Formula; Symmetry; System; Functional; Remark; Result; measured
colquiriite-type CaF6GaLi; -; -; r2SCAN; -; energy of formation -3.44 eV per atom; -
CsVO3; Pbcm; -; r2SCAN; -; volume 19.4 Å³ per atom; volume 19.11 Å³/atom (diffraction)
CoNb4Si; P4/mcc; (211) face; r2SCAN; on (211), next to Nb; barrier to splitting adsorbed N2 in r2SCAN 0.87 eV; -
AgRhY; Cmcm; (130) face; r2SCAN; -; "adsorption energy of H by r2SCAN -0.703 eV; adsorption energy of CO by r2SCAN -2.12 eV; adsorption energy of H less that of CO by r2SCAN 1.42 eV"; -
MgCu4Sn; F-43m; (111) surface; r2SCAN; -; surface energy 1.41 J/m²; -
Hg3Se2Te; Cc; -; r2SCAN+rVV10; -; bulk modulus 49 GPa; -
La3Sn; Pm-3m; -; r2SCAN; -; volume 32.1 Å³ per atom; volume 33.65 Å³/atom (diffraction)
Cu5IrLa3; P-6m2; V_La^0 center, lanthanum-rich environment; r2SCAN; -; defect formation energy 3.32 eV; -
MoI2; Cmce; -; r2SCAN+rVV10; -; "density 5.52 g/cm³; energy above competing phases -92 meV/atom; cohesive energy 3.41 eV/atom"; density 5.28 g/cm³ (298 K)
MgCu4In; F-43m; (110) surface; PBEsol; -; work function 4.23 eV; -
AsGeIr; P21/c; -; r2SCAN; -; "shear modulus 113 GPa; Young's modulus 276 GPa"; -
NbTe4; P4/ncc; -; r2SCAN+rVV10; -; volume 29.7 Å³ per atom; NbTe4 (P4/mcc): volume 28.88 Å³/atom (diffraction)
SnGe; F-43m; -; r2SCAN; -; bulk modulus 54 GPa; -
chalcopyrite AlCuS2; -; -; HSE06; -; volume 18.7 Å³ per atom; volume 18.57 Å³/atom (diffraction)
Bi2WO6; Pca21; -; r2SCAN+rVV10; -; "hole self-trapping energy 0.35 eV; depth of the self-trapped hole's level 1.01 eV"; -
HfO4Sn; P2/c; -; PBE0; -; "calculated least direct gap 6.05 eV; density 8.29 g/cm³; energy above competing phases 28 meV/atom"; -
In2O7V2; Fd-3m; -; r2SCAN+U; -; "shear modulus 66 GPa; Young's modulus 179 GPa"; -
CsGdTe3Zn; Cmcm; -; r2SCAN; -; "density 5.46 g/cm³; energy above competing phases -21 meV/atom; cohesive energy 3.47 eV/atom"; density 5.679 g/cm³ (orthorhombic, 153 K, calculated from X-ray cell)
Ge4Ti3Zr2; Pnma; (031) face; r2SCAN; -; surface energy 1.95 J/m²; -
AlBaH5; Pna21; -; evGW0 from r2SCAN; -; least direct gap by evGW0 5.16 eV; -
La4SiTe3; I4/mmm; -; r2SCAN+rVV10; -; "elongation of the equilibrium shape 1.08; flatness of the equilibrium shape 1; mean surface energy of the equilibrium shape 0.66 J/m²; formation energy of a 5 nm particle -1.429 eV per atom; sphericity of the equilibrium shape 0.83"; -
AlB2-type B2V; -; -; r2SCAN; -; "elongation of the equilibrium shape 1; flatness of the equilibrium shape 1.11; mean surface energy of the equilibrium shape 2.15 J/m²; formation energy of a 5 nm particle -0.632 eV per atom; sphericity of the equilibrium shape 0.88"; -
LiIn3As2S2; P-4m2; (114) surface; r2SCAN; -; surface energy 0.53 J/m²; -
CdCu2GeSTe3; Cm; -; r2SCAN+rVV10; -; "density 5.85 g/cm³; energy above competing phases 34 meV/atom; cohesive energy 3.29 eV/atom"; -
AgCrZrS4; Imma; -; HSE06; -; calculated band gap 1.41 eV; -
Cd5O6Zn; C2/m; B_i center; r2SCAN; -; "volume that one added B atom takes up 27.0 Å³; change of the cell's net moment with one B atom added 0.00 μB"; -
FePd12Ti3; P-6m2; -; r2SCAN; -; net moment 0.00 μB per atom; -
O9Sb2Si3; P63/m; -; r2SCAN+D4; -; static permittivity 7.4; -
B2Gd2GeO8; Pbcn; (100) face; r2SCAN; -; surface energy 1.09 J/m²; -
CaO8V3; P21/m; -; r2SCAN+U; -; volume 12.6 Å³ per atom; -
chalcopyrite CdGeP2; I-42d; -; r2SCANh; -; calculated band gap 1.79 eV; band gap 1.8 eV
AsSTm; Pnma; -; r2SCAN; -; "density 7.67 g/cm³; energy above competing phases -40 meV/atom; states at Fermi level 0.01 per eV per atom"; -